Computed values

Crystal  Symmetry  Method  V/N [Å³ per atom]  expt.
intermetallic Ti2InAl  Pmmn  r²SCAN  18  -
Rh4Ge3P  Pm  r²SCAN  15  -
BaSrHg2Pb2  P3m1  r²SCAN  32  -
Cu2VTe3  P21/m  r²SCAN+rVV10  24  -
intermetallic Ti3Nb2Zn3  Immm  r²SCAN  16  -
niobium osmium telluride (NbOsTe4)  Pmn21  r²SCAN+rVV10  26  -
vanadium tungsten germanide (V6W5Ge)  Immm  r²SCAN  14  -
lanthanum copper oxide (La2CuO4)  Cmce  r²SCAN  14  volume 13.63 Å³/atom (diffraction)